When Mo in Im-3m is calculated with GGA-PBE, the electronic DOS in a window of about ±0.2 eV centered on the Fermi energy is 0.635 states/eV per atom, the average Fermi velocity is 7.802 10⁵ m/s, the arithmetic mean of the Voigt and Reuss shear moduli is 120.0 GPa, the E_VRH is 311.8 GPa, the c11 is 462.0 GPa and the c12 is 158.0 GPa. Measurements on it find a shear modulus of 125 GPa (polycrystal, 293 K), a Young's modulus of 324 GPa (bcc), a C11 of 460 GPa (single crystal, 293 K, ultrasonic) and a C12 of 163 GPa (body-centered cubic, quoted earlier experiment).
When orthorhombic Cu3Ag3Sn2 in Pmm2 (-1% biaxial strain parallel to (001)) is calculated with GGA-PBEsol, the electronic DOS in a window of about ±0.2 eV centered on the Fermi energy is 0.272 states/eV per atom and the average in-plane normal stress (+ tensile, − compressive) is -1.228 GPa.
We ran rSCAN on rock-salt HfN in Fm-3m (+1.5% biaxial strain parallel to (001)) and found that its electronic DOS in a window of about ±0.2 eV centered on the Fermi energy is 0.290 states/eV per atom and its average Fermi velocity is 11.16 10⁵ m/s.
When cubic TiRh in Pm-3m (with the lattice vectors of MnRh) is calculated with r²SCAN, the electronic DOS in a window of about ±0.2 eV centered on the Fermi energy is 1.266 states/eV per atom and the average Fermi velocity is 3.783 10⁵ m/s.
When tetragonal ordered ZnS0.25Se0.75 in P4/mmm is calculated with GGA-PBEsol (remark: doubtful), the electronic DOS in a window of about ±0.2 eV centered on the Fermi energy is 0.247 states/eV per atom.
We ran revPBE on monoclinic TaTiGeSi3 in C2 (with the lattice vectors of HfTiGeSi3) and found that its electronic DOS in a window of about ±0.2 eV centered on the Fermi energy is 0.304 states/eV per atom.
We ran GGA-PBE on orthorhombic SnHfSe4 in Cmmm and found that its electronic DOS in a window of about ±0.2 eV centered on the Fermi energy is 0.209 states/eV per atom.
When tetragonal Fe2OSeI2 in P4mm is calculated with rev-vdW-DF2, the electronic DOS in a window of about ±0.2 eV centered on the Fermi energy is 0.926 states/eV per atom, the spin polarisation near the Fermi level is -49.74 % and the largest local magnetic moment (spin contribution) is 2.049 Bohr magnetons.
When hexagonal ordered Mg0.5Zn0.5 in P-6m2 (-0.75% biaxial strain parallel to (0001)) is calculated with GGA-PBE, the electronic DOS in a window of about ±0.2 eV centered on the Fermi energy is 0.291 states/eV per atom and the average Fermi velocity is 10.82 10⁵ m/s.
We ran GGA-PBE on ZnGePSb in Pmm2 and found that its electronic DOS in a window of about ±0.2 eV centered on the Fermi energy is 0.178 states/eV per atom and its average Fermi velocity is 3.596 10⁵ m/s.
We ran r²SCAN+D4 on L10 AuCu and found that its electronic DOS in a window of about ±0.2 eV centered on the Fermi energy is 0.296 states/eV per atom and its average Fermi velocity is 11.92 10⁵ m/s.
We ran GGA-PBE on Ni3Sn2Sb2 in C2/m (-2% biaxial strain in the (100) plane) and found that its electronic DOS in a window of about ±0.2 eV centered on the Fermi energy is 0.423 states/eV per atom.
When tetragonal RuNbN2 in P4/mmm (with the lattice vectors of TaNbN2) is calculated with revTPSS, the electronic DOS in a window of about ±0.2 eV centered on the Fermi energy is 0.528 states/eV per atom and the average Fermi velocity is 4.058 10⁵ m/s.
We ran GGA-PBEsol on trigonal Ga4N3P in P3m1 and found that its electronic DOS in a window of about ±0.2 eV centered on the Fermi energy is 0.060 states/eV per atom.
When rhombohedral Co3Cu4 in R-3m (+1% biaxial strain parallel to (0001)) is calculated with GGA-PBEsol, the electronic DOS in a window of about ±0.2 eV centered on the Fermi energy is 0.948 states/eV per atom, the spin polarisation near the Fermi level is -63.95 %, the largest local magnetic moment (spin contribution) is 1.601 Bohr magnetons, the strain energy is 2.440 meV per atom and the average in-plane normal stress (+ tensile, − compressive) is 3.969 GPa.
We ran revTPSS on rhombohedral ordered Sn0.125Ge0.875 in R3m (+3% biaxial strain parallel to (0001)) and found that its electronic DOS in a window of about ±0.2 eV centered on the Fermi energy is 0.060 states/eV per atom.